Calculated properties

## LuNiPb [P63mc], at 4 GPa
PET-OMat-S (machine-learned potential) results
average volume per atom: 19.9 Å3/atom

## C₂H₆Cl₂SSe [P2₁]
rVV10 results
average volume per atom: 14.0 Å3/atom
lab value: volume 13.97 Å³/atom (100 K, diffraction)

## Ir₂Ni₂Cu₂AlGa₅ [I4mm], at 8 GPa
GGA-PBEsol results
average volume per atom: 12.4 Å3/atom

## Na₂LiWO₃Cl₃ [R3]
GGA-PBEsol results
average volume per atom: 16.9 Å3/atom

## Nb₄Ru₄CN₃ [I4mm]
PET-MAD-S 1.6 (machine-learned potential) results
average volume per atom: 12.1 Å3/atom

## In₃As₂Sb [P3̄m1], -1.2% uniaxial strain along [0001]
r²SCAN results
average volume per atom: 24.6 Å3/atom

## ZrTiGe2O8 [I-4], -1.2% biaxial strain in the (001) plane
GGA-PBEsol results
average volume per atom: 9.8 Å3/atom

## Ge₂SnS₂Te [P3̄m1]
PET-OMAD-S (machine-learned potential) results
average volume per atom: 22.7 Å3/atom